| crystal | symmetry | case | method | remark | atomic volume [Å³/atom] | observed |
|---|---|---|---|---|---|---|
| Cs₂PtTeO₆ | P3̄m1 | - | DFT (PBEsol) | - | 19.2 | - |
| AgCuZn4 | C2/m | -3% biaxial strain in the (100) plane | DFT (PBEsol) | - | 13.5 | - |
| Ti₄CoIr₈Al₃ | P4/mmm | pressurized to 8 GPa | hybrid DFT (HSE06) | - | 13.7 | - |
| Cs₃Rb₂CuBiSb | R3m | - | DFT (PBEsol) | - | 41.4 | - |
| KHg4Bi3 | P4/mmm | -4.5% biaxial strain in the (001) plane | DFT (r2SCAN) | - | 32.5 | - |
| P2S2Te | I4/mmm | - | DFT (PBEsol) | - | 18.6 | - |
| U₂RuGa₈ | P4/mmm | +1.6% axial strain in the [001] direction | DFT-LDA | not the ground state; doubtful | 17.4 | unstrained U2RuGa8 (P4/mmm): volume = 18.53 Å³/atom (diffraction) |
| NiFe | Pm3̄m | - | CHGNet 0.3.0 (machine-learned potential) | - | 11.5 | NiFe (P4/mmm): volume = 11.49 Å³/atom (diffraction) |
| Ru9Ni | P-6m2 | - | GFN1-xTB (tight binding) | - | 14.0 | - |
| IrCuO₄ | Cmmm | - | DFT (PBEsol) | doubtful | 10.2 | - |
| Ga2Te2S3 | C2/m | - | r2SCAN+D3(BJ) | - | 25.7 | - |
| AgGaTe₂ | I4/mcm | - | DFT (PBEsol) | - | 24.8 | AgGaTe2 (I-42d): volume = 29.51 Å³/atom (diffraction) |
| Sr₂Y₂CuAgO₈ | Amm2 | - | DFT (r2SCAN) | - | 13.1 | - |
| CuGaSnSe₄ | I4̄ | - | PET-OMat-S (machine-learned potential) | - | 25.9 | - |
| Fe₂Ni₉As | P4/mmm | pressurized to 7.5 GPa | DFT (PBEsol) | - | 10.4 | - |
| UPt₄B | P6/mmm | +0.5% (112̄0) biaxial strain | DFT-LDA | - | 15.6 | - |